Calculated properties

Compound  Symmetry  System  Theory  Result  observed
monoclinic CuGe$_2$As$_3$  Cc  compare: mixture  LDA  V$_{LDA}$ 21.22 A^3/atom; formation energy in the local density approximation -0.014 eV/atom  -
monoclinic Al$_9$Fe$_3$Ca  C2/m  compare: mixture  LDA  V$_{LDA}$ 14.34 A^3/atom; formation energy in the local density approximation -0.333 eV/atom; largest magnetic moment on any atom from DFT-LDA 1.17 μ_B  -
monoclinic Na$_3$BP$_2$  P2$_1$/c  compare: mixture  LDA  V$_{LDA}$ 21.35 A^3/atom; formation energy in the local density approximation -0.299 eV/atom  volume = 23.12 Å³/atom (diffraction)
phoenicochroite (CrPb$_2$O$_5$)  -  compare: mixture  LDA  V$_{LDA}$ 15.14 A^3/atom; formation energy in the local density approximation -1.774 eV/atom  volume = 15.86 Å³/atom (diffraction), formation enthalpy = -1172 kJ/mol (298.15 K, acid solution calorimetry)